Computed values

WVS3Se (space group P3m1) ((0001) biaxial strain, ε = +0.8%) was studied in PBE+D3(BJ), where its εzz (z normal to the (0001) plane) equals -0.283 %.

Within PBEsol, ZrTa3C4 (space group R-3m) is found to have a ρ_calc of 12.50 g/cm3, an average distance from each atom to its closest neighbor of 2.233 Å, an a-axis length of 3.174 Å, a lattice constant c of 31.16 Å and an avg. NN distance at the Ta site (6 neighbors) of 2.227 Å.

Within PBE+D3(BJ), epsilon-gallium telluride is found to have a computed band gap Eg of 0.21 eV. In experiments on GaTe (C2/m), the band gap is 1.65 eV (room-temperature photoluminescence peak).

Pb2HfSnO6 (space group P4/mmm) was studied in rSCAN (remark: doubtful: it includes the strain energy of another functional's geometry), where its formation energy from the elements equals -2.26 eV per atom.

Within PBE, WN (space group P63/mmc) is found to have a ρ_calc of 16.14 g/cm3, an average distance from each atom to its closest neighbor of 2.192 Å, an a-axis length of 2.847 Å, a lattice constant c of 5.799 Å and an avg. NN distance at the W site (6 neighbors) of 2.192 Å. Experiment gives WN (hexagonal, P-6m2) a density of 15940 kg/m³, or 15.94 g/cm³.

Within PBE, Rb2MoCl6 (space group Fm-3m) (remark: without LO-TO splitting) is found to have an ω_max(Γ) of 319 1/cm.

SiGe (space group P63/mmc) was studied in PET-MAD-S 1.6 (machine-learned potential), where its G_VRH equals 32.68 GPa, its VRH Young's modulus equals 86.79 GPa and its energy per atom referenced to the P3m1 structure equals 471.5 meV per atom.

TiSi2O6 (space group C2) ((001) biaxial strain, ε = +0.75%) was studied in rigid-ion Morse (force field), where its mean atomic volume equals 14.6 A^3/atom.

Within PET-OMat-S (machine-learned potential), SrFeSiO2 (space group P4/mmm) is found to have a stiffness matrix element C11 of 111.1 GPa, a stiffness matrix element C12 of 98.11 GPa, a stiffness matrix element C13 of 24.97 GPa, a stiffness matrix element C33 of 177.1 GPa and a stiffness matrix element C44 of -27.83 GPa.

GeSiO4 (space group P-421m) was studied in rigid-ion Morse (force field), where its G_VRH equals 157.4 GPa, its VRH Young's modulus equals 399.7 GPa, its stiffness matrix element C11 equals 447.1 GPa, its stiffness matrix element C12 equals 158.7 GPa, its stiffness matrix element C13 equals 210.0 GPa and its stiffness matrix element C33 equals 597.2 GPa.

NaAgTa2O6 (space group R3) (at 2 GPa) was studied in HSE06@PBE, where its computed Eg^dir equals 3.993 eV.

InPb4Te5 (space group I4/mmm) (-3% uniaxial strain along [100]) was studied in MACE-MPA-0 (machine-learned potential), where its mean atomic volume equals 34.3 A^3/atom.

A15 trivanadium silicide (at 12 gigapascals) was studied in BLYP, where its mean atomic volume equals 12.8 A^3/atom. Measurements on V3Si (Pm-3n) at ambient pressure find a volume of 13.24 Å³/atom (diffraction).

Within PBE+rVV10L, WC-type molybdenum phosphide is found to have a mean atomic volume of 14.4 A^3/atom. When it is measured, the volume is 14.35 Å³/atom (diffraction).

Ruddlesden-Popper strontium orthostannate (space group I4/mmm) ((001) biaxial strain, ε = -0.75%) was studied in PBE, where its a-axis length equals 4.089 Å, its lattice constant c equals 12.72 Å, its ρ_calc equals 5.591 g/cm3, its average distance from each atom to its closest neighbor equals 2.160 Å, its smallest first-neighbour distance of oxygen equals 2.044 Å and its maximum first-shell bond length around oxygen equals 2.091 Å. Experimentally, unstrained Sr2SnO4 (K2MgF4 type, I4/mmm) has a = 4.037, c = 12.53 Å.

Within PBE0@PBE, rhombohedral Ba2BiTaO6 is found to have a computed band gap Eg of 4.37 eV. In the lab, Ba2BiTaO6 (R-3) shows a band gap of 3.2 eV (film, 40 nm, optical absorption).

Na5LiSe6 (space group P-62m) (+1.6% strain applied along the [001] axis) was studied in PBEsol, where its ⟨ε⊥⟩ equals -0.427 %.

Within MACE-MPA-0 (machine-learned potential), AuInS2 (space group P3m1) (remark: without LO-TO splitting) is found to have an ω_max(Γ) of 271 1/cm.

Zr2GeSiS2 (space group P-4m2) was studied in BLYP, where its lowest zone-center optical phonon frequency (negative if imaginary) equals 110.9 1/cm.

Within TASK, mercuric bromide (space group P42/nmc) ((001) biaxial strain, ε = -3%) is found to have a computed Eg^dir of 2.567 eV. Experiment gives unstrained HgBr2 (Cmc21) a band gap of 3.3 eV.

Within GFN1-xTB (tight binding), SnGeSi4N8 (space group Pm) (+1.5% biaxial strain in the (001) plane) (remark: doubtful) is found to have a directionally averaged hole effective mass (harmonic mean) of 2.239 mₑ.

Within GW (G₀W₀@PBEsol), 1T-tin diselenide (space group P-3m1) (-2.25% strain applied along the [1-100] axis) is found to have a computed Eg^dir of 1.504 eV. Measurements on unstrained SnSe2 (CdI2 type, P-3m1) find a smallest direct gap of 1.97 eV (single crystal, 77 K, allowed direct transitions, optical absorption edge).

W3Mo5 (space group C2) (+2.4% biaxial strain in the (001) plane) was studied in EAM (force field), where its energy relative to the unstrained structure equals 26.95 meV per atom and its mean in-plane stress σ∥ (positive = tensile) equals 11.08 GPa.

Within PET-OMat-S (machine-learned potential), GeSi2O6 (space group C2) (+1% strain applied along the [010] axis) is found to have a mean atomic volume of 13.7 A^3/atom.